DFT results

Crystal; Space group; System; Theory; Result; observed
MoSSe; P-6m2; Sb substituting for S, 1 in 8; PBE+D3(BJ); "calculated largest energy gap near the Fermi level 0.471 eV; calculated energy separation between the highest filled and lowest empty states 0.000 eV"; MoSSe (Janus 1H monolayer, P3m1): optical gap 1.75 eV (monolayer, 77 K, photoluminescence)
tetragonal BaSrSb6; #123; -; MACE-MPA-0 (machine-learned potential); cell volume per atom 30.6 Å³ per atom; -